{"compound": "KFeVO4", "space_group": "I-4", "method": "PBE", "volume per atom [Å^3/atom]": 18}
{"compound": "GaSe", "space_group": "P-6m2", "expt.": "GaSe (hexagonal, P63/mmc): density 5.03 g/cm³", "method": "r2SCAN+rVV10", "density ρ [g/cm^3]": 5.03, "decomposition energy (negative if stable) [meV per atom]": -90, "atomisation energy per atom [eV atom⁻¹]": 3.54}
{"compound": "GeS2OF6", "space_group": "P1", "method": "HSE06", "computed E_gap [eV]": 4.4}
{"compound": "Y2MnRuO7", "space_group": "Imma", "method": "r2SCAN+U", "magnetic moment per atom [μB per atom]": 0.1}
{"compound": "N2S3O2", "space_group": "P2_1", "method": "r2SCAN+D4", "computed E_g (direct) [eV]": 2.29}
{"compound": "hexagonal sodium phosphide", "space_group": "P6_3/mmc", "method": "r2SCAN+rVV10", "G [GPa]": 18, "Young's modulus of elasticity [GPa]": 43}
{"compound": "AgCuSe (copper silver selenide)", "space_group": "P2_12_12_1", "expt.": "AgCuSe (Pmmn): volume 17.57 Å³/atom (diffraction)", "method": "r2SCAN", "volume per atom [Å^3/atom]": 18}
{"compound": "Li3(CN2)(OCN)", "space_group": "P3m1", "method": "HSE06", "computed E_gap [eV]": 4.1}